Calculated properties

Calculations on RbTe (Pbam) (+1.6% [100] uniaxial strain) with PBEsol yield a lattice constant a of 5.819 Å, a lattice parameter b of 10.88 Å, a c of 4.838 Å, a density ρ of 4.618 g cm⁻³, a nearest-neighbor distance averaged over all atoms of 3.195 Å and a shortest bond length from Rb to its first coordination sphere of 3.551 Å. When RbTe (Pbam) is measured, a = 5.854 Å (powder, Rietveld refinement, on the paper's own axes).

Calculations on BeAs₂ (C2/c) (external pressure of 12 GPa) with HSE06 yield a lattice constant a of 10.24 Å, a lattice parameter b of 10.24 Å, a c of 8.029 Å, a density ρ of 5.291 g cm⁻³, a nearest-neighbor distance averaged over all atoms of 2.132 Å and a shortest bond length from Be to its first coordination sphere of 2.111 Å.